{"compound": "Na₂H₆GeO₆", "space_group": "#148", "method": "DFT-PBEsol", "remark": "without LO-TO splitting", "maximum zone-center phonon frequency (no LO-TO splitting) [1/cm]": 3188}
{"compound": "In₄P₃Sb", "space_group": "#25", "method": "DFT-r2SCAN", "remark": "without LO-TO splitting", "maximum zone-center phonon frequency (no LO-TO splitting) [1/cm]": 321}
{"compound": "barium cadmium oxide BaCdO₂", "space_group": "#166", "method": "DFT-PBEsol", "remark": "without LO-TO splitting", "maximum zone-center phonon frequency (no LO-TO splitting) [1/cm]": 407}
{"compound": "magnesium mercury telluride MgHgTe₂", "space_group": "#115", "method": "DFT-r2SCAN", "remark": "without LO-TO splitting", "maximum zone-center phonon frequency (no LO-TO splitting) [1/cm]": 250}
{"compound": "intermetallic Ti₃WPd₂", "space_group": "#65", "method": "PET-MAD-S 1.6 (machine-learned potential)", "remark": "without LO-TO splitting", "maximum zone-center phonon frequency (no LO-TO splitting) [1/cm]": 266}
{"compound": "Ag4Au2TaNbS8", "space_group": "P-4m2", "system": "-1% biaxial strain in the (001) plane", "method": "DFT-PBEsol", "remark": "without LO-TO splitting", "maximum zone-center phonon frequency (no LO-TO splitting) [1/cm]": 388}
{"compound": "francium rubidium silver phosphide FrRb₂Ag₃P₂", "space_group": "#166", "method": "DFT-r2SCAN", "remark": "without LO-TO splitting", "maximum zone-center phonon frequency (no LO-TO splitting) [1/cm]": 302}
{"compound": "NiGe", "space_group": "Pmmn", "method": "PET-MAD-S 1.6 (machine-learned potential)", "remark": "without LO-TO splitting", "maximum zone-center phonon frequency (no LO-TO splitting) [1/cm]": 257}
{"compound": "sodium aluminum sulfide NaAlS₂", "space_group": "#115", "method": "DFT-PBEsol", "remark": "without LO-TO splitting", "maximum zone-center phonon frequency (no LO-TO splitting) [1/cm]": 485}
{"compound": "BaLuTe2", "space_group": "P4/mmm", "method": "MACE-MPA-0 (machine-learned potential)", "remark": "without LO-TO splitting", "maximum zone-center phonon frequency (no LO-TO splitting) [1/cm]": 157}
{"compound": "BaAuAl2Ge", "space_group": "I4mm", "method": "SevenNet-0 (machine-learned potential)", "remark": "without LO-TO splitting", "maximum zone-center phonon frequency (no LO-TO splitting) [1/cm]": 251}
{"compound": "In₄GaAs₄Sb", "space_group": "#160", "system": "on the lattice of In4GaP4Sb", "method": "DFT-PBEsol", "remark": "without LO-TO splitting", "maximum zone-center phonon frequency (no LO-TO splitting) [1/cm]": 267}
{"compound": "V5Ir", "space_group": "Cmmm", "method": "DFT-r2SCAN", "remark": "without LO-TO splitting", "maximum zone-center phonon frequency (no LO-TO splitting) [1/cm]": 337}
{"compound": "calcium chromium manganese phosphide CaCrMnP₂", "space_group": "#119", "system": "-1.5% biaxial strain in the (100) plane", "method": "DFT-r2SCAN", "remark": "doubtful; without LO-TO splitting", "maximum zone-center phonon frequency (no LO-TO splitting) [1/cm]": 392}
{"compound": "intermetallic BaMgAu₂", "space_group": "#166", "method": "DFT-PBEsol", "remark": "without LO-TO splitting", "maximum zone-center phonon frequency (no LO-TO splitting) [1/cm]": 256}
{"compound": "zirconium sulfide ZrS₂", "space_group": "#186", "system": "+3% uniaxial strain along [11-20], other dimensions held", "lab value": "unstrained ZrS2 (1T trigonal (phase I), P-3m1): highest zone-centre phonon 332.7 cm⁻¹ (powder, Raman scattering)", "method": "PET-OMat-S+D3(BJ) (machine-learned potential)", "remark": "without LO-TO splitting", "maximum zone-center phonon frequency (no LO-TO splitting) [1/cm]": 337}